Simulation summary

Calculations on TiMo3 [Fm-3m] with PBEsol yield a resistivity ρ at 300 K of 7.2 μΩ·cm.
Calculations on Ba3CaTe4 [Cmmm] (+2% biaxial strain in the (001) plane, other dimensions held) with optB88-vdW yield a calculated bandgap of 2.04 eV.
Calculations on Au (uniaxial strain ∥ [001]: +3%) with HSE06 yield a calculated bandgap of 0.00 eV. When unstrained Au (Fm-3m) is measured, the band gap is 0 eV (a metal, no gap).
With LDA, we obtain for ZnLi2Br4 [P-42m] a cell volume per atom of 24.7 Å^3/atom. Experimentally, ZnLi2Br4 (Pnma) has a volume of 24.79 Å³/atom (diffraction).
With PBEsol, we obtain for GaPtSr [P-6m2] a DOS near E_F (about ±0.2 eV) of 0.581 states/eV per atom, an average Fermi velocity of 5.578 10⁵ m/s, an arithmetic mean of the Voigt and Reuss shear moduli of 17.80 GPa, a Hill-averaged Young's modulus of 49.00 GPa, an elastic constant C11 of 125.0 GPa and an elastic constant C12 of 101.4 GPa.
Calculations on GaAcSrO4 [I4mm] (fixed SrAcAlO4 cell) with LDA yield a calculated bandgap of 3.21 eV.
With AM05, we obtain for In2Cu3Ni [P-3m1] a cell volume per atom of 14.1 Å^3/atom.
With PBEsol, we obtain for PdCo3Ni2 [P-6m2] a magnetic moment per atom of 1.14 μB per atom.
Calculations on Nb5In [P4/mmm] (+2.4% biaxial strain in the (001) plane) with r2SCAN yield a DOS near E_F (about ±0.2 eV) of 0.733 states/eV per atom, an energy difference ΔE with respect to the unstrained lattice of 16.74 meV atom⁻¹ and an average of the two in-plane principal stresses (tension taken as positive) of 5.931 GPa.
With PBEsol, we obtain for Ag3Au [I4/mmm] (remark: without LO-TO splitting) an ω_max(Γ) of 172 1/cm.
With r2SCAN, we obtain for NiMgO2 [I4_1/amd] (-1% equibiaxial strain in (001)) (remark: not the ground state) a calculated bandgap of 1.11 eV.
With LDA, we obtain for AlB5Sb5As [Pm] a calculated bandgap of 0.58 eV.
Calculations on perovskite MgKF3 [Pm-3m] with r2SCAN yield a calculated bandgap of 8.30 eV.
Calculations on Ru2CaGeAs [I4mm] (+1% biaxial (100) strain at constant perpendicular cell length) with r²SCAN-L yield a DOS near E_F (about ±0.2 eV) of 0.555 states/eV per atom, an energy difference ΔE with respect to the unstrained lattice of 2.539 meV atom⁻¹ and an average of the two in-plane principal stresses (tension taken as positive) of 2.449 GPa.
Calculations on TlGaF4 [P4/mmm] with optB88-vdW yield a calculated bandgap of 4.25 eV.
With PET-MAD-S 1.6 (machine-learned potential), we obtain for CaCs2Cl4 [I4/mmm] a cell volume per atom of 35.7 Å^3/atom.
Calculations on RbScGeBr6 [P312] with PBEsol yield a minimum optical phonon frequency ω_min at the Γ point (imaginary modes negative) of 21.50 1/cm, an orientationally averaged electronic relative permittivity ε_r,∞ of 3.775, a polarization-averaged long-wavelength refractive index of 1.943 and a Δn (n_e − n_o) of -0.323.
Calculations on ZnBe3S3Se [P3m1] with r2SCAN yield a CBM effective mass of 0.46 m_e.
Calculations on Li2KSb [Fm-3m] with LDA yield a cell volume per atom of 21.2 Å^3/atom.
With r2SCAN, we obtain for Cu2Al2S2TeSe [P1] (remark: without LO-TO splitting) an ω_max(Γ) of 420 1/cm.
Calculations on TiWPtAl3 [Amm2] with HSE06 yield a Debye temperature Θ_D from the average sound velocity of 409.0 K.
With SCAN+rVV10, we obtain for WMoO4Cl4 [Pm] (remark: doubtful) a CBM effective mass of 1.10 m_e.
With r²SCAN+D4, we obtain for Cd4ZnSSe4 [Imm2] a CBM effective mass of 0.11 m_e.
With r2SCAN, we obtain for Pb3GeSe4 [R-3m] a formation energy of -0.53 eV atom⁻¹.